1. carbon dioxide (CO2) (space group Ima2, #46), +2% biaxial strain in the (010) plane: MACE-MPA-0 (machine-learned potential) volume 9.7 Å³/atom [experiment: unstrained CO2 (Pa-3): volume 14.82 Å³/atom (150 K, diffraction)]